## CuZnSe$_{2}$ (R3m), -2% biaxial strain parallel to (0001)
r2SCAN results
mean atomic volume: 21 Å³/atom

## Ba$_{2}$BiTaO$_{6}$ (P4/mmm)
PBEsol results
mean atomic volume: 16 Å³/atom

## ordered Ga$_{0.5}$Al$_{0.5}$P (P$\bar{4}$m2), -1.2% biaxial strain parallel to (110)
rSCAN results
mean atomic volume: 20 Å³/atom

## Fe2CoNi (P4/mmm)
PET-OMat-S (machine-learned potential) results
remark: doubtful: it relaxed to a cell whose proportions differ from the given one's by over 8%
mean atomic volume: 11 Å³/atom

## cubic K$_{3}$Bi
LDA results
mean atomic volume: 36 Å³/atom
experiment: K3Bi (P63/mmc): volume 45.17 Å³/atom (diffraction)

## SrAl$_{4}$ (I4/mmm), +0.8% biaxial strain parallel to (100)
LDA results
mean atomic volume: 21 Å³/atom

## CoNi$_{4}$Si$_{10}$ (I4/mmm), [100] axis strained uniaxially by -2%
SevenNet-l3i5 (machine-learned potential) results
mean atomic volume: 13 Å³/atom

## Ba$_{2}$ZrSnO$_{6}$ (Fm$\bar{3}$m)
PBEsol results
mean atomic volume: 14 Å³/atom

## NaFeSn$_{2}$O$_{6}$ (C2/c)
PBEsol results
remark: not the ground state
mean atomic volume: 14 Å³/atom

## TiSiO4 (I41md), at 1.5 GPa
PBE results
mean atomic volume: 9 Å³/atom

## MnCoNi (P3m1), +1.5% biaxial strain parallel to (0001)
MACE-MPA-0 (machine-learned potential) results
mean atomic volume: 11 Å³/atom

## SnO$_{2}$ (Pbca)
PET-OMat-S (machine-learned potential) results
mean atomic volume: 13 Å³/atom
experiment: SnO2 (P42/mnm): volume 11.97 Å³/atom (diffraction)